SrLa₂S₂F₄ (space group I4/mmm, No. 139) was studied in HSE, where its computed band-gap energy equals 2.7 eV. H-type lanthanum disilicate ([010] axis strained uniaxially by +1.6%) was studied in HSE, where its computed band-gap energy equals 6.8 eV. Ag₂HgSiS₄ (space group Pmn2₁, No. 31) was studied in PBE0, where its computed band-gap energy equals 2.4 eV. Within MVS, Sn₆S₅ (space group C2/m, No. 12) ([001] axis strained uniaxially by +1.6%) is found to have a computed band-gap energy of 0.0 eV. Cs₂NpI₆ (space group Fm3̄m, No. 225) was studied in sX-LDA, where its computed band-gap energy equals 1.2 eV. MgAu₂GeSe₄ (space group I4̄2m, No. 121) was studied in PBEsol0, where its computed band-gap energy equals 0.6 eV. ScSe₂ (space group C2/m, No. 12) was studied in HSE03, where its computed band-gap energy equals 0.8 eV. FeIr3 (space group Pm-3m) (-1.6% uniaxial strain along [001]) was studied in BEEF-vdW, where its computed band-gap energy equals 0.0 eV. La3Al15Hf5O37 (space group Cc) was studied in GGA-PBEsol (remark: doubtful: the cell isn't fully relaxed), where its computed band-gap energy equals 4.0 eV. Au₄Mg₃ (space group Immm, No. 71) (same cell size and shape as Au₄Ag₃) was studied in HSE, where its computed band-gap energy equals 0.0 eV. ordered Hf₀.₅Zr₀.₅O₂ (space group Cmmm, No. 65) was studied in DD-RSH-CAM, where its computed band-gap energy equals 6.4 eV. Cs₂FeF₆ (space group P3̄m1, No. 164) (AFM stacking of FM (101̄1) layers) was studied in HSE12s, where its computed band-gap energy equals 2.1 eV. C₁₄H₁₄Br₂N₂OZn (space group P1̄, No. 2) was studied in evGW0@r²SCAN, where its computed band-gap energy equals 4.3 eV. Within PBEsol+D3, In₃Ga₂AlP₆ (space group Pm, No. 6) is found to have a computed band-gap energy of 1.2 eV. Within r²SCAN+D3(BJ), GeF4 (space group C2/c) (+2% biaxial strain in the (010) plane) is found to have a computed band-gap energy of 6.6 eV. RbBrF₂ (space group R3̄m, No. 166) was studied in SCAN, where its computed band-gap energy equals 3.4 eV. Sc2MnC2 (space group C2/m) was studied in HSE, where its computed band-gap energy equals 0.0 eV. InGa3N2As2 (space group Cmm2) was studied in HSE12s, where its computed band-gap energy equals 0.0 eV. AgSnGaF₆ (space group P3, No. 143) was studied in HLE17, where its computed band-gap energy equals 4.9 eV. Within r²SCAN, BaIrRhO₆ (space group P312, No. 149) (8 GPa) is found to have a computed band-gap energy of 0.0 eV. Within HSE06+D3(BJ), C₂H₈FN₄O₄P (space group Cc, No. 9) (3 GPa) is found to have a computed band-gap energy of 6.6 eV. Within HISS, Rh (rhodium metal) (-2% isotropic strain within the (110) plane) is found to have a computed band-gap energy of 0.0 eV. Measurements on unstrained Rh (Fm-3m) find a band gap of 0 eV (a metal, no gap). Within HSE12, alpha-TiAu (+3% isotropic strain within the (110) plane) is found to have a computed band-gap energy of 0.0 eV. Mn2Co4AlSn (space group R-3m) was studied in GGA-PBEsol, where its computed band-gap energy equals 0.0 eV.